cubic Cl₆LiMoRb₂ in Fm3̄m was studied in r²SCAN+U+rVV10, where its density ρ equals 3.25 g/cm³ and its decomposition energy (negative if stable) equals -20 meV per atom.
When ZnGeN2 (Pna21) is measured, the band gap is 3.42 eV (powder). Within HSE06, ZnGeN2 in I-42d is found to have a calculated VBM–CBM gap of 3.0 eV.
Within HSE06, tetragonal BF₄Li in P4̄2m is found to have a calculated VBM–CBM gap of 10.8 eV.
Within r²SCAN+U, CoPO4 in Cc is found to have a calculated minimum direct energy gap of 1.67 eV.
orthorhombic Hg₃Se₄Tl₂ in C222 was studied in r²SCAN+rVV10, where its heat of formation equals -0.2 eV atom⁻¹.
Within r²SCAN, cubic Ni₃Sn₄Th₃ in I4̄3d is found to have an atomic volume of 23 Å³/atom.
In experiments on NiO (Fm-3m), the Néel temperature is 250 °C (approximate). NiO in Fm-3m (transition: Néel) was studied in PBE+U linear response, Monte Carlo, where its T_N (linear response) equals 318 K.
Within r²SCAN, LiFeH3 in Pm-3m is found to have a heat of formation of -0.1 eV atom⁻¹.
Within diffusion Monte Carlo on cohesion (with LDA's fixed nodes, against r²SCAN+rVV10), monoclinic Sc₂Se₃ in C2/m is found to have a DMC correction to the cohesive energy of -0.20 eV atom⁻¹.
Mg2NCl in I-42d was studied in HSE06, where its calculated minimum direct energy gap equals 3.39 eV and its density ρ equals 2.30 g/cm³.
Within r²SCAN+U, tetragonal CrO₃Sr in P4/mmm is found to have a density ρ of 5.60 g/cm³, a decomposition energy (negative if stable) of 44 meV per atom and a total density of states (TDOS) at E_F of 0.40 per eV per atom.
monoclinic Co₃H₂K₂O₁₀V₂ in C2/m was studied in r²SCAN+U, where its calculated minimum direct energy gap equals 3.00 eV.
Within PBE, Nb2MoB2 in P4/mbm is found to have a density ρ of 8.20 g/cm³, a decomposition energy (negative if stable) of -30 meV per atom, a cohesive energy of 7.23 eV atom⁻¹ and a total density of states (TDOS) at E_F of 0.28 per eV per atom.
K3Au3PbPo in R3m was studied in r²SCAN+rVV10, where its incompressibility equals 21 GPa.
Within r²SCAN, Sm4Mg13Ni4Cd3 in Cmmm is found to have a heat of formation of -0.2 eV atom⁻¹.
Within r²SCAN+rVV10, cubic Cl₃PdRb in Pm3̄m is found to have a density ρ of 4.13 g/cm³, a decomposition energy (negative if stable) of -28 meV per atom and a cohesive energy of 3.25 eV atom⁻¹.
Experiment gives BaCu2S2 (phase not stated) a band gap of 2.3 eV. ThCr2Si2-type BaCu₂S₂ was studied in HSE06, where its calculated VBM–CBM gap equals 1.4 eV.
tetragonal Be₄Se₅Zn in I4̄ was studied in r²SCAN, where its heat of formation equals -0.9 eV atom⁻¹.
orthorhombic La₂Te₃ in Fddd (spin polarisation off) was studied in PBE, where its atomic volume equals 42 Å³/atom.
Within r²SCAN+rVV10, Li5AsTe in R-3m is found to have a heat of formation of -1.0 eV atom⁻¹.
Within r²SCAN, monoclinic Cs₃NiO₃ in P2₁/m is found to have a density ρ of 4.52 g/cm³, a decomposition energy (negative if stable) of -2 meV per atom and a cohesive energy of 3.46 eV atom⁻¹.
Nowotny–Juza LiPZn was studied in LAK, where its density ρ equals 3.58 g/cm³ and its decomposition energy (negative if stable) equals -122 meV per atom.
Within the filling of voids (a learned potential's choice of filling), orthorhombic F₄Fe in Fdd2 (element: Li) is found to have a moles of Li atoms taken up per mole of host formula units of 1.
monoclinic Cl₂HLuO in P2₁/m was studied in r²SCAN, of the electrons alone, where its refractive index n equals 1.805 and its birefringence equals 0.147.
Within r²SCAN+rVV10, cubic Cl₄NaTl₃ in Pm3̄m is found to have a magnetization M of 0.0 μB/atom.
Within PBE, cubic C₂CsRe in Fd3̄m is found to have a density ρ of 6.62 g/cm³, a decomposition energy (negative if stable) of 473 meV per atom, a cohesive energy of 5.63 eV atom⁻¹ and a total density of states (TDOS) at E_F of 0.20 per eV per atom.
hexagonal LaNSZn in P6₃mc was studied in r²SCAN+rVV10, where its heat of formation equals -1.4 eV atom⁻¹.
rhombohedral F₆KSb in R3̄ was studied in DD-r²SCANH with spin-orbit coupling, where its lowest direct band-to-band transition energy minus band gap in DD-r2SCANH equals 0.02 eV.
orthorhombic LuPt₂Th in Pnma was studied in r²SCAN, where its density ρ equals 14.61 g/cm³, its decomposition energy (negative if stable) equals -20 meV per atom, its cohesive energy equals 6.78 eV atom⁻¹ and its total density of states (TDOS) at E_F equals 0.52 per eV per atom.
β-NaFeO2-type FeLiO₂ was studied in PBEsol+DMFT at 600 K, where its relative spectral weight of the magnetic ions at the poorer edge of that gap equals 42 %.
monoclinic CsKP₂Pt in Pc was studied in r²SCAN, where its magnetization M equals 0.0 μB/atom.
Within HSE06, CaCu2SiS4 in Pmn21 is found to have a calculated minimum direct energy gap of 3.36 eV.